First-principles data

We ran MACE-MPA-0 (machine-learned potential) on In2Ga5Sb7 (R3m) (remark: without LO-TO splitting) and found that its ω$_{max}$(Γ) is 196 1/cm.
When CsHO (Cmc21) is calculated with r2SCAN meta-GGA (remark: without LO-TO splitting), the ω$_{max}$(Γ) is 3621 1/cm.
We ran DFT (PBEsol) on orthorhombic GaAl$_5$Sb$_6$ (C222) (remark: without LO-TO splitting) and found that its ω$_{max}$(Γ) is 334 1/cm.
We ran r2SCAN+D3(BJ) on rhombohedral BSe (R$\bar{3}$m) ((0001) plane strained biaxially by +1.6%) (remark: without LO-TO splitting) and found that its ω$_{max}$(Γ) is 1039 1/cm.
We ran r2SCAN meta-GGA on trigonal SrBeSbH (P3m1) (remark: without LO-TO splitting) and found that its ω$_{max}$(Γ) is 1512 1/cm.
We ran DFT (PBEsol) on tetragonal VNb$_2$ (I4/mmm) (remark: without LO-TO splitting) and found that its ω$_{max}$(Γ) is 205 1/cm.
We ran DFT (PBEsol) on Sn5S2Te3 (Cm) (+1% biaxial strain in the (001) plane) (remark: without LO-TO splitting) and found that its ω$_{max}$(Γ) is 206 1/cm.
We ran PET-OMAD-S (machine-learned potential) on rhombohedral CuCNTe (R3m) (remark: without LO-TO splitting) and found that its ω$_{max}$(Γ) is 2171 1/cm.
When tetragonal SnMg$_3$O$_4$ (P$\bar{4}$m2) is calculated with HSE06 hybrid DFT (remark: without LO-TO splitting), the ω$_{max}$(Γ) is 625 1/cm.
When fluorite ThO$_2$ (-1.5% [111] uniaxial strain) is calculated with DFT (PBEsol) (remark: without LO-TO splitting), the ω$_{max}$(Γ) is 458 1/cm. Experimentally, unstrained ThO2 (Fm-3m) has a highest zone-centre phonon of 465.7 cm⁻¹ (Raman).
We ran PET-OMAD-S (machine-learned potential) on tetragonal Nb$_5$TaSn$_2$ (P$\bar{4}$m2) (remark: without LO-TO splitting) and found that its ω$_{max}$(Γ) is 207 1/cm.
When rutile MoO2 (P42/mnm) is calculated with r2SCAN meta-GGA (remark: without LO-TO splitting), the ω$_{max}$(Γ) is 604 1/cm. Experiment gives MoO2 (monoclinic, P21/c) a highest zone-centre phonon of 740 cm⁻¹ (film, Raman spectroscopy).
We ran MACE-MPA-0 (machine-learned potential) on orthorhombic TaPt$_2$Cu (Pmmm) (remark: without LO-TO splitting) and found that its ω$_{max}$(Γ) is 178 1/cm.
When orthorhombic CdZn$_2$Se$_3$ (Imm2) (under an applied pressure of 2 GPa) is calculated with DFT (PBEsol) (remark: without LO-TO splitting), the ω$_{max}$(Γ) is 232 1/cm.
We ran PET-OMat-S (machine-learned potential) on cubic Ir$_7$Ga (Fm$\bar{3}$m) (remark: without LO-TO splitting) and found that its ω$_{max}$(Γ) is 208 1/cm.
When tetragonal Ta$_2$NbRu (P4/mmm) ((100) plane strained biaxially by -0.75%) is calculated with r2SCAN meta-GGA (remark: without LO-TO splitting), the ω$_{max}$(Γ) is 258 1/cm.
We ran r2SCAN meta-GGA on cubic NaLaRuH$_6$ (F$\bar{4}$3m) (remark: without LO-TO splitting) and found that its ω$_{max}$(Γ) is 1830 1/cm.
When tetragonal B$_3$As$_2$Sb (P$\bar{4}$m2) (constrained to the B$_3$P$_2$Sb lattice) is calculated with DFT (PBEsol) (remark: without LO-TO splitting), the ω$_{max}$(Γ) is 779 1/cm.
We ran rVV10 on Pt2GeO6 (C2/m) (remark: without LO-TO splitting) and found that its ω$_{max}$(Γ) is 581 1/cm.
When Au4O3 (I41/amd) is calculated with DFT (PBEsol) (remark: without LO-TO splitting), the ω$_{max}$(Γ) is 568 1/cm.
When monoclinic AlScIn$_2$N$_4$ (C2/m) is calculated with r2SCAN meta-GGA (remark: without LO-TO splitting), the ω$_{max}$(Γ) is 641 1/cm.
When ScAgHfS4 (Imma) is calculated with PET-OMAD-S (machine-learned potential) (remark: without LO-TO splitting), the ω$_{max}$(Γ) is 360 1/cm.
When infinite-layer SrCuO2 (P4/mmm) (+4.5% shear strain between [110] and [001]) is calculated with PET-OMAD-S (machine-learned potential) (remark: without LO-TO splitting), the ω$_{max}$(Γ) is 509 1/cm. Experimentally, unstrained SrCuO2 (Cmcm) has a highest zone-centre phonon of 580 cm⁻¹ (single crystal, polarized far-infrared reflectivity fit).
We ran DFT (PBEsol) on Cd3Hg5S6Se2 (P3m1) (remark: without LO-TO splitting) and found that its ω$_{max}$(Γ) is 285 1/cm.